## Pb2V2O5(SeO3)2 [P-1]
MS2 results
lattice constant a: 6.838 Å
lattice constant b: 7.176 Å
lattice constant c: 9.844 Å
cell angle α: 96.69 degrees
cell angle β: 93.39 degrees
cell angle γ: 95.56 degrees

## hexagonal Na₃Sb
r2SCAN+rVV10, corrected for spin-orbit coupling results
formation energy: -0.6 eV/atom
experiment: formation enthalpy -227 kJ/mol (hexagonal, 298 K)

## WB₄ [P6₃/mmc]
LAK results
lattice constant a: 2.964 Å
lattice constant c: 10.996 Å

## W10O29 [P2/m]
B3LYP results
lattice constant a: 12.113 Å
lattice constant b: 3.790 Å
lattice constant c: 23.869 Å
cell angle β: 94.13 degrees
experiment: a = 12.08, b = 3.782, c = 23.62 Å (polycrystal, powder X-ray diffraction, on the paper's own axes)

## α-Fe2O3 [R-3c]
r2SCAN+D3 results
volume: 10 Å³/atom
experiment: volume 10.04 Å³/atom (diffraction)

## cubic Laves phase GdIr₂
AM05 results
net magnetic moment: 2.3 μB/atom
experiment: saturation moment per atom 2.28 μB (cubic Laves)

## rock-salt CaTe
revPBE+D3 results
bulk modulus: 42 GPa
experiment: bulk modulus 42 GPa (NaCl type, mean cation polyhedral modulus, equals crystal's by symmetry)

## D88 Ti₅Si₃
RPBE results
volume: 16 Å³/atom
experiment: volume 15.57 Å³/atom (diffraction)

## LiGaO₂ [Pna2₁]
optB88-vdW results
calculated band gap: 3.2 eV
experiment: band gap 5.6 eV (orthorhombic)

## BiPS₄ [Ibca], r2SCAN+rVV10 optimized structure
TASK results
calculated band gap: 2.3 eV

## CsIO₃ [R3m], r2SCAN-optimized structure
HSE results
calculated band gap: 4.3 eV
experiment: band gap 4.2 eV (powder)

## cubic Laves phase ZrCr₂
MS2 results
net magnetic moment: 0.0 μB/atom